crystal	symmetry	case	functional	remark	result	experiment
Al3BN2P2	P-4m2	under 8 GPa pressure	hybrid DFT (HSE06)	-	calculated band gap 1.0 eV	-
Au3Mo	Pmmn	-	DFT-PBEsol	-	mean atomic volume 17 A^3/atom	-
chalcopyrite copper gallium ditelluride	I-42d	-	LC-ωPBE+SOC	-	calculated band gap 5.2 eV	band gap 1.24 eV (at about 300 K)
LiHfSc2	P4/mmm	-	hybrid DFT (HSE06)	-	mean atomic volume 23 A^3/atom	-
PdPtFeTa	I-4m2	ε_biax = -1% in the (001) plane	DFT-PBEsol	-	lowest zone-center optical phonon frequency (negative if imaginary) 119.5 1/cm	-
TaSr2RbO5	Immm	-	DFT-PBEsol	-	formation enthalpy -2.8 eV per atom	-
InCdCaNaBr6	R3	-	HSE03+SOC	-	mean atomic volume 33 A^3/atom	-
Cu2Na3KAs2	Pm	-	r²SCAN+D3(BJ)	-	Na2CuAs–K2CuAs mixing energy (Cmcm endmembers as reference) 26.25 meV/atom	-
LaAlSeS	Pm	+0.8% biaxial strain in the (001) plane	rSCAN	-	mean atomic volume 24 A^3/atom	-
Ba2H3I	P-3m1	-	DFT (LDA)	-	lowest zone-center optical phonon frequency (negative if imaginary) 72.62 1/cm; direction-averaged optical dielectric constant 5.078; long-wavelength index of refraction (isotropic average) 2.253; birefringence (ne − no) -0.092	-
Sr4P2ClBr	P2/m	-	DFT (LDA)	doubtful	CBM effective mass 0.41 mₑ	-
SnAuLa	P63mc	-	PET-MAD-S 1.6 (machine-learned potential)	-	mean atomic volume 27 A^3/atom	-
Al2MgTe4	I-4	-	N12	-	calculated lowest direct band-gap energy E_dir 2.283 eV	-
Sr2In2O5	I-42m	-	DSH	-	calculated band gap 4.2 eV	-
chalcopyrite copper aluminium ditelluride	-	ε_biax = -2.4% in the (001) plane	M11	-	calculated band gap 6.5 eV	unstrained CuAlTe2 (chalcopyrite, I-42d): band gap 2.06 eV (300 K)
PtMo2Nb	Ama2	-	PET-MAD-S 1.6 (machine-learned potential)	-	mean atomic volume 16 A^3/atom	-
CsLi2SeCl	I4mm	-	PET-OMAD-S (machine-learned potential)	-	lowest zone-center optical phonon frequency (negative if imaginary) 57.93 1/cm	-
ScRuCo2C	P4/mmm	-1% biaxial strain in the (001) plane	DFT-PBEsol	without LO-TO splitting	maximum zone-center phonon frequency (no LO-TO splitting) 617 1/cm	-
In2B2As3Sb	Cm	-	DFT (r2SCAN)	-	calculated band gap 0.0 eV	-
TiP2O6F2	P-3m1	+1.5% biaxial strain in the (0001) plane	optB88-vdW	doubtful: it relaxed to a cell whose proportions differ from the given one's by over 8%	mean atomic volume 12 A^3/atom	-
Cs3TlIn2O6	C2/m	-	DFT-PBEsol	-	formation enthalpy -1.3 eV per atom	-
Ti2CAs	P63/mmc	-	rev-vdW-DF2	-	mean atomic volume 13 A^3/atom	-
Cs2Li4AsSb	Pmm2	-	DFT (r2SCAN)	-	CBM effective mass 0.27 mₑ	-
Zn2MgS3	I-4m2	under 2 GPa pressure	DFT (LDA)	-	calculated band gap 2.3 eV	-